DFT results

Crystal, Space group, Theory, Remark, Average volume per atom [Å^3/atom], experiment
AlPS2TeSe, P1, r²SCAN, -, 27.0, -
Ga4Co3Mn, P4/mmm, HSE06, doubtful, 13.1, -
zinc-blende boron monophosphide, -, PBEsol, -, 11.5, volume = 11.68 Å³/atom (diffraction)
BaSeS, Cmcm, vdW-DF3-opt1, -, 29.4, -